Simulation summary

We ran DFT (PBEsol) on a neutral ruthenium vacancy defect in C2 La1 Mn1 Ru1 in I4̄m2 (25-atom cell) (remark: doubtful: the average over energy may be far from the value at the Fermi level itself, and can even change the other way) and found that its electronic DOS in a window of about ±0.4 eV centered on the Fermi energy is 0.674 states/eV per atom.

When IrSi in P21/c is calculated with BEEF-vdW, the electronic DOS in a window of about ±0.2 eV centered on the Fermi energy is 0.107 states/eV per atom.

We ran DFT (r2SCAN) on Lu substituting for Sr in SrCuAs in I41md (1 in 10) and found that its length of lattice vector a is 4.241 Å, its cell parameter along the c axis is 14.57 Å, its avg. dopant–NN distance (12 neighbors) is 3.146 Å and its volume change per atom is -2.172 %.

When Ba2Sr2Zn in I4/mmm is calculated with PET-OMAD-S (machine-learned potential), the B0 is 13 GPa.

When an atomically thin sheet of Cl1 Cr1 S1 in Pmmn (1 layer) is calculated with HSE12, the largest local magnetic moment (spin contribution) is 2.959 Bohr magnetons.

When ZnSe in P42/mnm is calculated with vdW-DF-cx, the volume is 24.6 Å³ per atom. In the lab, ZnSe (F-43m) shows a volume of 22.55 Å³/atom (diffraction).

We ran PET-OMat-S (machine-learned potential) on Ag1 Ba5 Zn4 in P4/mmm and found that its lowest Γ-point phonon frequency excluding acoustic modes (imaginary reported as negative) is 25.98 cm-1.

When a (001) thin film of Au1 Cs1 Te1 (about 14 Å thick, with Rb for the outermost Cs) is calculated with hybrid DFT (HSE06), the theoretical Eg is 1.84 eV.

We ran DFT (PBEsol) on Ce2 Gd1 Mn6 Si6 in Fmmm and found that its crystallographic density Dx is 6.699 g/cm^3, its average distance from each atom to its closest neighbor is 2.478 Å, its length of lattice vector a is 5.493 Å, its unit-cell parameter b is 10.25 Å, its cell parameter along the c axis is 16.48 Å and its Gd–neighbour distance averaged over the 16 closest atoms is 3.111 Å.

When the K1 O3 Ta1(110) surface in C2/c (7.8 Å film) is calculated with vdW-DF, the EA is 1.49 eV.

When the (11-20) surface of HgZn2S3 in R3m (5.8 Å film) is calculated with WC, the valence band maximum below the vacuum level is 6.06 eV.

When a niobium-for-rhenium substitution in F6 Re1 Sr1 in R3̄ (1 in 4) is calculated with hybrid DFT (HSE06), the theoretical ε(lowest unoccupied) − ε(highest occupied) is 2.079 eV, the net spin magnetization integrated over the cell is 10 Bohr magnetons and the largest local magnetic moment (spin contribution) is 2.690 Bohr magnetons.